DFT results

r2SCAN predicts that spinel dilithium molybdate has a heat of formation of -2.31 eV atom⁻¹. Experiment gives Li2MoO4 (R-3) a formation enthalpy of -1520 kJ/mol (298.15 K, National Bureau of Standards evaluation of thermochemical measurements).
r2SCAN predicts that Al12Sr2H [Pm] (no spin) has a heat of formation of -0.09 eV atom⁻¹.
r2SCAN gives Nb2CuNaO6 [C2/m] a heat of formation of -2.43 eV atom⁻¹.
PBE predicts that PaIr3 [Pm-3m] has a heat of formation of -0.84 eV atom⁻¹.
r2SCAN+rVV10 gives CaF2-type uranium dinitride a heat of formation of -1.61 eV atom⁻¹.
PBEsol gives CaHPO4 (calcium hydrogen phosphate) [P2_1] a heat of formation of -2.46 eV atom⁻¹. Experimentally, CaHPO4 (P-1) has a formation enthalpy of -1814.4 kJ/mol (single crystal, 298 K).
r2SCAN gives CaMgF4 [C2/c] a heat of formation of -4.02 eV atom⁻¹.
r2SCAN gives U3Fe4Ge4 [Immm] a heat of formation of -0.29 eV atom⁻¹.